Calculated properties

VLaNaO4 in No. 107, AFM, alternating (110) planes by PBE => largest local magnetic moment (spin contribution) 0.726 Bohr magnetons, total energy referenced to the ferromagnetically initialised calculation 30.18 meV per V atom
HgMn3S2Te2 in P3m1 by PBEsol => largest local magnetic moment (spin contribution) 4.313 Bohr magnetons
cubic GaMo4Se8, +2.4% isotropic strain within the (110) plane by PBEsol => largest local magnetic moment (spin contribution) 0.149 Bohr magnetons, elastic strain energy 6.744 meV/atom, ⟨σ∥⟩ (tension positive) 3.251 GPa
K3Fe2O4 in Fdd2 by PBE+U => largest local magnetic moment (spin contribution) 4.150 Bohr magnetons
Mo2ReS6 in P3m1, at 2 GPa by PBE (remark: doubtful) => largest local magnetic moment (spin contribution) 0.000 Bohr magnetons
GdB6 in Pm-3m by PBE => largest local magnetic moment (spin contribution) 6.998 Bohr magnetons [experimental value: ordered moment = 6.9 μB (for Gd, by neutron diffraction)]
V2InCuO6 in No. 123 by PBEsol (remark: doubtful) => largest local magnetic moment (spin contribution) 0.231 Bohr magnetons
rutile nickelous fluoride by LDA => largest local magnetic moment (spin contribution) 1.513 Bohr magnetons [experimental value: ordered moment = 2 μB (tetragonal, for Ni, 23 K)]
NiFeCu2O4 in No. 13 by r²SCAN => largest local magnetic moment (spin contribution) 4.020 Bohr magnetons
VTl3Cs2O4 in No. 72 by r²SCAN => largest local magnetic moment (spin contribution) 0.000 Bohr magnetons
Co6Fe5Ti in No. 10, [001], [010] shear strain component = +2.25% by LDA => largest local magnetic moment (spin contribution) 2.579 Bohr magnetons, elastic strain energy 2.130 meV/atom, σ_shear 2.861 GPa
Ni4Li3NaO8 in No. 12 by r²SCAN => largest local magnetic moment (spin contribution) 1.620 Bohr magnetons
NiMg3Ba4F16 in No. 8 by PBE+U => largest local magnetic moment (spin contribution) 1.840 Bohr magnetons
W3MoCrN5 in P3m1, +0.5% uniaxial strain along [0001] by PBEsol (remark: doubtful) => largest local magnetic moment (spin contribution) 0.516 Bohr magnetons
sodium manganese(III) oxide in No. 2, at p = 4.5 GPa by r2SCAN+rVV10 => largest local magnetic moment (spin contribution) 3.649 Bohr magnetons [experimental value: NaMnO2 (P-1) at ambient pressure: ordered moment = 2.92 μB (for Mn, neutron powder diffraction)]
MoW3Gd9P in No. 194 by PBE+U => largest local magnetic moment (spin contribution) 7.100 Bohr magnetons